Simulation summary

Task: estimate the r2SCAN meta-GGA result for Sr₂Hf₂O₅Te (I422) (under 2 GPa pressure).
Answer: electron effective mass 0.70 m_e

When BaZnPF (P4/nmm) is measured, a = 4.156 Å (powder).
Task: estimate the DFT (PBE) result for BaZnPF (P4/nmm).
Answer: lattice constant a 4.171 Å, lattice constant c 9.520 Å, density 5.067 g/cm³ and mean distance to the nearest neighbour 2.578 Å

Q: What does optB88-vdW give for TaWS2Se2 (P-6m2) (-1.5% biaxial strain in the (0001) plane)?
A: The density of states within about 0.2 eV of the Fermi level is 0.456 states/eV per atom, the energy relative to the unstrained cell is 6.882 meV/atom and the mean in-plane stress, positive in tension is -3.688 GPa.

Q: What does PET-MAD-S 1.6 (machine-learned potential) give for zinc-blende SiSn?
A: The energy relative to the P-3m1 structure is -92.80 meV/atom.

Task: estimate the GFN1-xTB (tight binding) result for GeSi₇C₈ (Pm) (fixed SnSi₇C₈ cell).
Answer: hole mass (harmonic mean over directions) 1.004 m_e

Q: What does r2SCAN+D3(BJ) give for 1T-TiTe₂ (-1.6% isotropic strain within the (0001) plane)?
A: The lowest optical phonon at the zone centre (negative if imaginary) is 103.4 cm⁻¹.

Task: estimate the PBE+D3(BJ) result for WMoS₃Se (P3m1) (-0.5% isotropic strain within the (0001) plane).
Answer: lowest optical phonon at the zone centre (negative if imaginary) 32.07 cm⁻¹

Q: What does DFT (PBE) give for GeTiO₄ (P4̄2₁m) ((001)-plane biaxial strain: +1.6%, cell clamped out of plane)?
A: The hole mass (harmonic mean over directions) is 1.868 m_e, the energy relative to the unstrained cell is 5.906 meV/atom and the mean in-plane stress, positive in tension is 6.013 GPa.